DFT results

- K2NiF4-type SRO214, Sr-site Na, 1-in-10 replacement: vdW-DF2 (remark: doubtful: it includes the strain energy of another functional's geometry) substitution energy 3.27 eV
- (001)-oriented CaIn₂Pd surface (space group Cmcm), 15.5-Å-thick slab: DFT (r2SCAN) nearest-neighbor distance averaged over all atoms 2.808 Å, extent of the slab's atomic coordinates along the surface normal 14.65 Å, minimum interatomic distance 2.740 Å
- Al₃AsIn₄P₆ (space group R3m), neutral vacant In site (site 2 of 4), 42-atom supercell, elemental reference states: DFT (PBEsol) formation energy E_f 4.04 eV
- ordered Hf₂NiAs₀.₅P₀.₅ (space group P-1): DFT (r2SCAN) calculated density 11.74 g cm⁻³, nearest-neighbor distance averaged over all atoms 2.483 Å, cell length a 6.333 Å, cell length b 6.341 Å, c 7.548 Å, average distance d_avg from P to the 2 nearest atoms 2.301 Å
- (100)-oriented perovskite cadmium metastannate surface, 8.4-Å-thick slab: HSEsol calculated direct gap E_g,dir 2.404 eV [measured: bulk CdSnO3 (Pnma): band gap = 3.0 eV (powder)]
- Ge₃PdSr (space group I4mm): DFT (r2SCAN) cell length a 4.495 Å, c 10.23 Å [measured: a = 4.468, c = 10.286 Å (BaNiSn3 type, powder, X-ray Rietveld refinement)]
- (0001)-oriented Ir₂RuSi₂ surface (space group P-3m1), 10.2-Å-thick slab: hybrid DFT (HSE06) calculated band gap E_g 0.00 eV
- In₃Ni₂ (space group P-3m1), In-site Zr (11-fold site), 1-in-27 replacement: DFT (PBEsol) N(E) within ~0.4 eV of E_F 0.366 states/eV per atom
- MoPt₂Si₃ (space group Pmc2₁), Pt-site Cu (10-fold site), 1-in-8 replacement: SCAN+rVV10 N(E) within ~0.4 eV of E_F 0.241 states/eV per atom
- La₃NbO₇ (space group Cmcm), La-site Sc (4-fold site), 1-in-12 replacement: hybrid DFT (HSE06) calculated largest energy gap near the Fermi level 4.366 eV, calculated energy gap between occupied and unoccupied states 4.366 eV [measured: undoped La3NbO7 (phase not stated): band gap = 3.9 eV (powder)]
- Ni3Cu (space group C2/m), Fe substituting for Ni (next to 4 Cu and 8 Ni), 1 in 27: PET-OMat-S (machine-learned potential) substitution energy -0.22 eV
- brookite titanium(IV) oxide: DFT (PBEsol) atomic volume 10.7 Å^3/atom [measured: volume = 10.72 Å³/atom (diffraction)]
- AlIrRhZn (space group F-43m): DFT (PBEsol) N(E) within ~0.2 eV of E_F 0.257 states/eV per atom, mean magnitude of the group velocity on the Fermi surface 8.880 10⁵ m/s, G_VRH 113.6 GPa, polycrystalline Young's modulus (Hill) 292.2 GPa, second-order elastic constant C11 350.7 GPa, second-order elastic constant C12 166.2 GPa
- Co₄Fe₃Pt (space group I4/mmm), neutral Co-on-Fe antisite defect (14-fold site), 32-atom simulation cell: DFT (PBEsol) N(E) within ~0.4 eV of E_F 0.866 states/eV per atom, near-E_F spin polarization -51.80 %, net spin magnetization integrated over the cell 60.51 Bohr magnetons, largest on-site spin moment 2.874 Bohr magnetons
- (010)-oriented LuO₄Y surface (space group Cm), 3.6-Å-thick slab: hybrid DFT (HSE06) nearest-neighbor distance averaged over all atoms 1.872 Å, extent of the slab's atomic coordinates along the surface normal 1.994 Å, minimum interatomic distance 1.454 Å
- ScAuIn (space group P-62m), neutral Au vacancy (next to 3 In and 6 Sc), 27-atom cell: DFT (r2SCAN) average outward displacement of the defect's nearest neighbors -0.061 Å, maximum host-atom displacement 0.170 Å
- La₃Pt₈Y (space group Cm): r²SCAN+rVV10 N(E) within ~0.4 eV of E_F 0.462 states/eV per atom
- CsTlK2S2 (space group Pmn21): optB88-vdW E_f -1.20 eV/atom
- (100)-oriented Ge₂Ni₂Zr surface (space group I4/mmm), 3.8-Å-thick slab: BEEF-vdW (remark: doubtful: it includes the strain energy of another functional's geometry) specific surface energy 1.62 J/m2
- γ-molybdenum monocarbide (space group P-6m2): PBEsol+DMFT largest lasting magnetic moment of any d shell in the paramagnetic regime 0.014 Bohr magnetons, maximum short-time (τ = 0) d-shell moment 1.709 Bohr magnetons
- ordered Hf₀.₅Ti₀.₅Ge₂ (space group Amm2): AM05 N(E) within ~0.2 eV of E_F 0.320 states/eV per atom
- HfAgAu7 (space group Fmm2): DFT (PBEsol) N(E) within ~0.4 eV of E_F 0.476 states/eV per atom
- MgAl2O4 spinel (space group Fd-3m): G0W0+BSE refractive index at λ = 589 nm from the Bethe–Salpeter equation 1.712 [measured: refractive index = 1.72 (spinel, visible light)]
- Co3PdNi3 (space group I4mm): BEEF-vdW N(E) within ~0.4 eV of E_F 1.204 states/eV per atom, near-E_F spin polarization -69.12 %, largest on-site spin moment 1.783 Bohr magnetons